| Crystal | Space group | Method | Cell volume per atom [Å^3/atom] | measured |
|---|---|---|---|---|
| Ho6CoBi2 | P-62m, hexagonal | r²SCAN+rVV10 | 26.7 | - |
| ilmenite-type manganese metastannate | - | r²SCAN+U | 12.1 | volume = 12.02 Å³/atom (diffraction) |
| CaLaCu2Ge4 | Amm2, orthorhombic | r²SCAN | 19.6 | - |
| LaPu2I6 | C2/m, monoclinic | r²SCAN+rVV10 | 39.2 | - |
| Sc2Rh3Al9 | C2/c, monoclinic | r²SCAN | 15.8 | - |
| Yb5Co4Ge10 | P4/mbm, tetragonal | r²SCAN | 17.5 | - |
| Co4RhPt | Cmcm, orthorhombic | r²SCAN | 12.4 | - |
| Y2Ti4Si3N3 | C2/c | r²SCAN | 13.9 | - |
| MgNiGeO4 | Imma | r²SCAN+U | 10.3 | - |
| Na3YbF7 | Cm, monoclinic | r²SCAN | 13.8 | - |
| Y2AuIn | P4/mmm, tetragonal | r²SCAN | 24.9 | - |
| Na2Sn(CO3)(SO4) | P2_1/m, monoclinic | r²SCAN | 14.7 | - |
| Ba3MgPa2O9 | P-3m1, trigonal | r²SCAN | 16.0 | - |
| Fe2Nb5VSe20 | Pm, monoclinic | r²SCAN+rVV10 | 21.8 | - |
| Na2MgMn2O6 | C2/m, monoclinic | r²SCAN+U | 10.8 | - |
| MgCd2TeO6 | P2_1/c, monoclinic | r²SCAN | 11.5 | - |
| Sc5MgIn6 | Immm, orthorhombic | r²SCAN | 22.2 | - |
| Cs2TlRuOF5 | I4mm, tetragonal | r²SCAN | 19.8 | - |
| K4CdZnGe2 | C2/m | r²SCAN | 32.3 | - |
| Sc3Ni2 | R-3, rhombohedral | r²SCAN | 18.0 | - |
| Sc5TiC4 | C2/m, monoclinic | r²SCAN | 14.9 | - |
| ScInCl6 | C2, monoclinic | r²SCAN+rVV10 | 26.1 | - |
| TlSr4Fe2O9 | Fmm2 | r²SCAN+U | 13.7 | - |
| La2PdPt4As3 | P-4m2, tetragonal | r²SCAN | 19.7 | - |